Computed values

Ag2CdSiSe2S2 [C2]; HSE06 hybrid DFT; calculated bandgap: 1.70 eV
RbAgO2 [Cmcm]; HSE06 hybrid DFT; calculated bandgap: 2.75 eV
Mn5Co6Ge [Immm]; r2SCAN meta-GGA; calculated bandgap: 0.00 eV
Ga2GeTe [I-42d], start: r²SCAN; GW (G0W0 from r2SCAN); calculated bandgap: 1.18 eV
Sr8Cu4Mn6O15S4 [C2/m]; HSE06 hybrid DFT; calculated bandgap: 0.00 eV
La5V3O7S6 [Pmmn]; r2SCAN+rVV10; calculated bandgap: 0.00 eV
V6CrGa [I4/mmm]; r2SCAN meta-GGA; calculated bandgap: 0.00 eV
layered hexagonal MgMoN2; r2SCAN meta-GGA; calculated bandgap: 0.00 eV
AgBiO2 [P21/m]; DD-RSH-CAM with spin-orbit coupling; calculated bandgap: 2.78 eV
Ca2BiScO6 [P21/c]; HSE06 hybrid DFT; calculated bandgap: 3.92 eV
Pr7YNi8Bi8 [F-43m]; HSE06 hybrid DFT (remark: 4f levels left out); calculated bandgap: 0.39 eV
Mg16GeC7 [Fm-3m], start: r²SCAN; GW (G0W0 from r2SCAN); calculated bandgap: 0.74 eV
zinc-blende calcium monosulfide; r2SCANh; calculated bandgap: 4.71 eV [lab value: CaS (Fm-3m): band gap = 4.4 eV (indirect)]
Cs3GeSe3 [C2/m]; an optimally tuned hybrid with spin-orbit coupling; calculated bandgap: 3.36 eV
LaNb(PO4)2(SO4) [Cc]; HSE06 hybrid DFT; calculated bandgap: 4.06 eV
Zn16O15N [Cm]; B3LYP; calculated bandgap: 1.86 eV
NaGeN [P63mc]; HSE06+D3; calculated bandgap: 2.76 eV
Li2NiSnO4 [P2/m]; r2SCAN+U; calculated bandgap: 2.81 eV
PtS [P42/m]; HSE06 hybrid DFT; calculated bandgap: 1.27 eV [lab value: PtS (P42/mmc): optical gap = 0.8 eV (298 K)]
cubic perovskite caesium calcium fluoride [Pm-3m]; HSE06 hybrid DFT; calculated bandgap: 9.24 eV
Cr4Sn3Ru(PO4)8 [Cm]; HSE06 hybrid DFT; calculated bandgap: 0.93 eV
marcasite-type RuP2 [Pnnm]; HSE06 hybrid DFT; calculated bandgap: 1.06 eV [lab value: band gap = 0.8 eV (298 K, handbook value)]
Sr3Sc4O9 [R3]; r2SCAN meta-GGA; calculated bandgap: 4.08 eV
SrLa4Si3O13 [P63]; an optimally tuned hybrid with spin-orbit coupling; calculated bandgap: 7.37 eV